At the B3PW91 level, CsBe4As3 in P4/mmm (+3% uniaxial strain along [001], other dimensions held) shows a computed band-gap energy of 1.54 eV.
At the HSE06+D3(BJ) level, C$_{6}$H$_{2}$Cl$_{2}$O$_{4}$ in P2$_{1}$/c (1.5 GPa) shows a computed band-gap energy of 1.92 eV.
According to HSE, Ba$_{3}$Se$_{4}$Zn in R$\bar{3}$c has a computed band-gap energy of 2.69 eV.
According to mBEEF, ScRh₂CoB in P4/mmm, tetragonal has a computed band-gap energy of 0.00 eV.
According to r2SCAN+D4, C$_{5}$H$_{8}$NO$_{3}$PS in P2$_{1}$/c has a computed band-gap energy of 2.68 eV.
According to LDA (VWN), CoSiTa in F$\bar{4}$3m has a computed band-gap energy of 1.22 eV.
According to HSE, BeCuGaSe$_{3}$ in Cc ((001) biaxial strain, ε$_{∥}$ = +1%, ε$_{⊥}$ = 0) has a computed band-gap energy of 2.04 eV.
According to GGA-PBEsol, H$_{5}$NaRb$_{4}$ in R$\bar{3}$m has a computed band-gap energy of 2.68 eV.
According to MS-B86bl, As$_{2}$BaNbO$_{8}$ in P$\bar{3}$m1 has a computed band-gap energy of 0.00 eV.
According to r2SCAN+SOC, Hf6Sb2As in P-62m has a computed band-gap energy of 0.00 eV.
At the HSE level, Cl$_{2}$O$_{2}$Pb$_{2}$Zn in C2/m shows a computed band-gap energy of 3.53 eV.
According to r2SCANh, O$_{8}$SnTi$_{3}$ in P2 (+1.5% uniaxial strain parallel to [100]) has a computed band-gap energy of 3.72 eV.
According to LDA (VWN), Ge$_{2}$Nb$_{2}$TaV in Immm has a computed band-gap energy of 0.00 eV.
According to PBEsol+SOC, CoPt6In in P4/mmm (remark: not the ground state) has a computed band-gap energy of 0.00 eV.
At the GGA-PBEsol level, Ag$_{2}$Mn$_{3}$Rh in Pm shows a computed band-gap energy of 0.00 eV.
According to r2SCAN+rVV10, Mo$_{2}$Se$_{8}$TaV in P3m1 (-1.5% uniaxial strain parallel to [11$\bar{2}$0]) has a computed band-gap energy of 0.00 eV.
According to PBEsol0, Fe7Pb7F34 in C2/m (remark: not the ground state) has a computed band-gap energy of 2.11 eV.
At the GGA-PBEsol level, CoFePd$_{6}$ in P4/mmm ((001) biaxial strain, ε$_{∥}$ = -2.25%, ε$_{⊥}$ = 0) shows a computed band-gap energy of 0.00 eV.
At the HSE level, AgAuF$_{6}$ in P$\bar{3}$ shows a computed band-gap energy of 0.27 eV.
According to EV93, Hf$_{2}$Se$_{10}$Sn$_{2}$Zr in P$\bar{3}$m1 (biaxial ε$_{∥}$ = -2%, (0001) plane) has a computed band-gap energy of 0.40 eV.
At the r2SCANh level, Ta2FeSi2 in P4/mbm (at 2 GPa) (remark: doubtful) shows a computed band-gap energy of 0.38 eV.
According to HSE, Hg$_{2}$STe in Pmc2$_{1}$ (in the Pb$_{2}$STe lattice) has a computed band-gap energy of 0.49 eV.
According to r2SCAN+D4, Al$_{5}$As$_{2}$Bi$_{2}$N in R3m (in the Al$_{5}$NAs$_{2}$Sb$_{2}$ lattice) has a computed band-gap energy of 0.00 eV.
According to HSE, PdNiSn2 in P4mm (+4.5% biaxial strain in the (001) plane) has a computed band-gap energy of 0.00 eV.
According to BEEF-vdW, FeSn$_{2}$ (iron distannide) in Fmmm has a computed band-gap energy of 0.00 eV.
At the rMGGAC level, C$_{5}$H$_{7}$N$_{3}$O$_{3}$ in P2$_{1}$/c (6 GPa) shows a computed band-gap energy of 2.04 eV.
At the PBEsol+DMFT level, FeHf$_{2}$Si in Cmcm shows a computed band-gap energy of 0.00 eV.
According to HSE06+D3(BJ), Pd$_{3}$Se$_{7}$TaTe in Pm (+1.2% uniaxial strain parallel to [001]) has a computed band-gap energy of 0.00 eV.
At the HISS level, AuNi$_{5}$Pt$_{4}$ in P4/mmm (spin polarization neglected) shows a computed band-gap energy of 0.00 eV.
According to PBE0, CdMnSe$_{2}$ in Cm (biaxial ε$_{∥}$ = -0.8%, (001) plane) has a computed band-gap energy of 2.83 eV.
According to OFR2, 6R-tantalum(IV) selenide in R3m (4.5 GPa) has a computed band-gap energy of 0.00 eV. Experiment gives TaSe2 (P63/mmc) at ambient pressure a band gap of 0 eV (a metal, no gap).
According to GGA-PBEsol, Co$_{3}$Ni$_{2}$Pd$_{2}$ in R3m ((11$\bar{2}$0) biaxial strain, ε$_{∥}$ = -3%, ε$_{⊥}$ = 0) has a computed band-gap energy of 0.00 eV.